Computed values

When 4H-silicon carbide(10-10) surface (P63mc) (10.7 Å slab, dangling bonds saturated with H) is calculated with LDA, the E_vac − E_CBM is 2.34 eV.

In experiments on GaP (F-43m), the electron affinity is 4 eV (300 K). When wurtzite gallium phosphide(11-20) surface (3.8 Å thick) is calculated with WC, the E_vac − E_CBM is 3.89 eV.

We ran PBE+D3(BJ) on a two-dimensional structure of Sn3S2Se4 (Cm) (2L) (remark: doubtful) and found that its E_vac − E_CBM is 5.41 eV.

Experimentally, HfO2 (phase not stated) has an electron affinity of 2.7 eV. When monoclinic hafnia(010) surface (P21/c) (10.3 Å thick) is calculated with PBEsol, the E_vac − E_CBM is 1.78 eV.

When a Te-on-Br substitution (Te_Br) in a sheet of gold(I) bromide (x_Te = 5.56%) is calculated with AM05 (remark: doubtful: the cells may differ in a second way, such as a distortion that only some of them made, so their differences needn't come from the stated change), the E_vac − E_CBM is 5.09 eV.

When Ga3PAs2(010) surface (Imm2) (12.0 Å thick) is calculated with HSE06, the E_vac − E_CBM is 3.71 eV.

We ran PBEsol+D3 on rutile magnesium fluoride(100) surface (P42/mnm) (7.0 Å thick) and found that its E_vac − E_CBM is 2.86 eV.

When the (110) surface of NbP (I41md) (8.2 Å film) is calculated with revTPSS, the E_vac − E_CBM is 3.88 eV.

When a two-dimensional structure of BiSbS3 is calculated with LDA, the E_vac − E_CBM is 5.25 eV.

We ran HSEsol on ilmenite TiFeO3(0001) surface (R-3) (9.2 Å thick) (remark: doubtful: this k-mesh is coarse for a metal) and found that its E_vac − E_CBM is 2.99 eV.

When CuI (F-43m) is measured, the electron affinity is 3 eV. We ran optB88-vdW on zinc-blende copper iodide(110) surface (10.5 Å thick) and found that its E_vac − E_CBM is 3.17 eV.

When the (11-20) surface of NaBeAs (P63/mmc) (7.6 Å film) is calculated with r²SCAN, the E_vac − E_CBM is 2.69 eV.

We ran HSE06@PBE on a sheet of WS2 and found that its E_vac − E_CBM is 3.36 eV.

When ordered In0.5Ga0.5N(100) surface (Pmn21) (8.5 Å thick) is calculated with PBE+D3(BJ), the E_vac − E_CBM is 4.74 eV.

We ran HSE06 on the (11-20) surface of CuPt-ordered In2PAs (R3m) (6.3 Å film) and found that its E_vac − E_CBM is 4.37 eV.

When AlAs (F-43m) is measured, the electron affinity is 3.5 eV (approximate value). We ran r2SCAN+rVV10 on aluminum arsenide(110) surface (8.1 Å thick) and found that its E_vac − E_CBM is 4.22 eV.

When the (110) surface of ZnCl2 (I-42d) (5.8 Å film) is calculated with PBEsol, the E_vac − E_CBM is 3.00 eV.

We ran r²SCAN on LiBGeO4(100) surface (I-4) (11.3 Å thick) and found that its E_vac − E_CBM is 3.26 eV.

Experiment gives InSe (layered, R3m) an electron affinity of 4.45 eV (few layers). We ran PBE+D3 on a two-dimensional structure of monoclinic indium monoselenide (C2/m) (3L) and found that its E_vac − E_CBM is 4.06 eV.

We ran r²SCAN on Sr4MgZnN4(100) surface (Cmmm) (5.4 Å thick) and found that its E_vac − E_CBM is 2.49 eV.

When calcium sulfate(110) surface (F-43m) (9.0 Å thick) is calculated with PBE0@PBE, the E_vac − E_CBM is 1.83 eV.

When a Ge-on-Al substitution (Ge_Al) in a sheet of aluminium chloride (x_Ge = 12.5%) is calculated with PBEsol, the E_vac − E_CBM is 6.05 eV.

We ran HSE03 on a S-on-Cl substitution (S_Cl) (next to 2 Ti) in a sheet of ZnTiO2Cl2 (sublattice concentration 1/8) (remark: doubtful) and found that its E_vac − E_CBM is 6.33 eV.

When ordered Zr0.5Ti0.5O2(100) surface (Pmma) (5.8 Å thick) is calculated with r2SCAN0, the E_vac − E_CBM is 3.24 eV.